crystal; space group; system; functional; result; experiment
rhombohedral TlCaF3; R3m; -; DFT-HSE06; "calculated smallest direct gap 5.80 eV; ρ_calc 5.49 g/cc"; -
tetragonal SrAu2(CN)4; P4/mmm; -; DFT-r2SCAN; calculated smallest direct gap 1.95 eV; -
monoclinic Hg2SnSe4; Pc; -; r2SCAN+rVV10; calculated smallest direct gap 0.59 eV; -
Hf2OSeS2; Pmm2; -; DFT-HSE06; calculated smallest direct gap 1.64 eV; -
cubic hafnium oxysulfide; P213; -; DFT-PBE; calculated smallest direct gap 3.57 eV; -
tetragonal MgBeH4; I-4; -; r2SCANh; "calculated smallest direct gap 6.92 eV; ρ_calc 0.94 g/cc"; -
alpha-manganese telluride; P63/mmc; -; r2SCAN+rVV10; calculated smallest direct gap 1.28 eV; smallest direct gap 1.3 eV (NiAs type, approximate)
rhombohedral Cu3NbMoO7; R3m; no spin; DFT-PBE; calculated smallest direct gap 1.90 eV; -
tetragonal BeCrCl4; I4/mcm; -; r2SCAN+U+rVV10; calculated smallest direct gap 3.07 eV; -
NaCl-type rubidium iodide; -; -; DFT-HSE06; calculated smallest direct gap 4.93 eV; optical gap 5.7 eV (lowest absorption peak)
triclinic Si2I5; P-1; -; r2SCAN+D4; calculated smallest direct gap 2.84 eV; -
NaLiCO3; P-6; -; DFT-HSE06; calculated smallest direct gap 6.62 eV; -
monoclinic zirconium trisulfide; P21/m; -; HSEsol; "calculated smallest direct gap 1.94 eV; ρ_calc 3.74 g/cc; decomposition energy (negative if stable) -110 meV/atom"; smallest direct gap 2.57 eV (ZrSe3 type, single crystal, E perpendicular to b, optical absorption), density 3.66 g/cm³ (monoclinic, 298 K)
trigonal NaCrTe2; P-3m1; -; DFT-HSE06; calculated smallest direct gap 1.46 eV; -
Sr2SiS4; P21; -; DFT-HSE06; calculated smallest direct gap 4.15 eV; Sr2SiS4 (P21/m): optical gap 4.35 eV (roughly, the onset of absorption, at an unstated temperature, by diffuse reflectance, on a powder)
tetragonal Pt2SeI2; I-4m2; -; DFT-HSE06; calculated smallest direct gap 1.77 eV; -
zincblende copper(I) chloride; -; -; DFT-HSE06; calculated smallest direct gap 2.41 eV; band gap 3.4 eV (0 K)
cubic Ag4ZrS4; P-43m; -; HSEsol; "calculated smallest direct gap 2.49 eV; ρ_calc 5.88 g/cc; decomposition energy (negative if stable) 241 meV/atom"; -
cubic NaAgF2; Fd-3m; -; DFT-HSE06; calculated smallest direct gap 3.39 eV; -
rhombohedral Rb3Ac2Ta3O12; R3; -; DFT-HSE06; calculated smallest direct gap 4.94 eV; -
rhombohedral Cs3PtF; R-3c; -; DFT-HSE06; calculated smallest direct gap 2.33 eV; -
rhombohedral MnVReO7; R3; -; r2SCAN+U; calculated smallest direct gap 1.82 eV; -
KCuO; Cmcm; -; DFT-HSE06; "calculated smallest direct gap 2.56 eV; ρ_calc 2.98 g/cc; decomposition energy (negative if stable) 17 meV/atom"; KCuO (KAgO type, I-4m2): density 3.27 g/cm³ (directly measured density)
trigonal TiP2Se3S3; P-3; -; DFT-HSE06; calculated smallest direct gap 2.09 eV; -